Simulation summary

According to GGA-PBEsol, ZnNiSb in #216 has a cell volume per atom of 16.7 Å³/atom. At the EAM (force field) level, TaAu in #221 (1/1 SL) shows a cell volume per atom of 18.4 Å³/atom. According to r2SCAN+D3(BJ)-ATM, CsRb<sub>2</sub>TlCl<sub>4</sub> in #139 has a cell volume per atom of 36.5 Å³/atom. At the PET-OMat-S (machine-learned potential) level, silver zinc tin sulfide (Ag<sub>2</sub>ZnSnS<sub>4</sub>) in #7 shows a cell volume per atom of 23.6 Å³/atom. According to BEEF-vdW, Y<sub>2</sub>TeSe in #160 (uniaxial [11-20] strain of +0.75%) has a cell volume per atom of 26.9 Å³/atom. According to GGA-PBEsol, LaZnGa<sub>2</sub>Al<sub>4</sub> in #123 has a cell volume per atom of 19.0 Å³/atom. According to r²SCAN, Sr<sub>2</sub>NbO<sub>4</sub> in #139 (at 5 gigapascals) has a cell volume per atom of 14.1 Å³/atom. According to r²SCAN, SrCu<sub>3</sub>Ag<sub>2</sub> in #191 has a cell volume per atom of 18.1 Å³/atom. At the r²SCAN level, CaMg<sub>5</sub>Se<sub>6</sub> in #12 (under biaxial strain of +0.5% in the (100) plane) shows a cell volume per atom of 21.6 Å³/atom. According to r2SCAN+D3(BJ), Cs<sub>2</sub>MgCl<sub>4</sub> in #139 has a cell volume per atom of 30.8 Å³/atom. Experimentally, Cs2MgCl4 (Pnma) has a volume of 34.72 Å³/atom (diffraction). According to r2SCAN+D3(BJ), divanadium pentasulfide (V<sub>2</sub>S<sub>5</sub>) in #15 has a cell volume per atom of 18.0 Å³/atom. According to GFN1-xTB (tight binding), 2H-tungsten diselenide (at 1 gigapascals) has a cell volume per atom of 18.5 Å³/atom. Experiment gives WSe2 (P63/mmc) at ambient pressure a volume of 20.26 Å³/atom (diffraction). According to PBEsol+D3(BJ), Cd2HgSSe2 in P3m1 has a cell volume per atom of 27.0 Å³/atom. At the r²SCAN level, dicobalt nitride (Co<sub>2</sub>N) in #58 (under biaxial strain of +2.4% in the (001) plane) shows a cell volume per atom of 9.1 Å³/atom. Experiment gives unstrained Co2N (Pnnm) a volume of 9.52 Å³/atom (diffraction). According to r²SCAN, RbAgS in #129 has a cell volume per atom of 25.6 Å³/atom. According to vdW-DF-C09, CuBiW2O8 in P1 has a cell volume per atom of 13.1 Å³/atom. In the lab, it shows a volume of 13.12 Å³/atom (diffraction).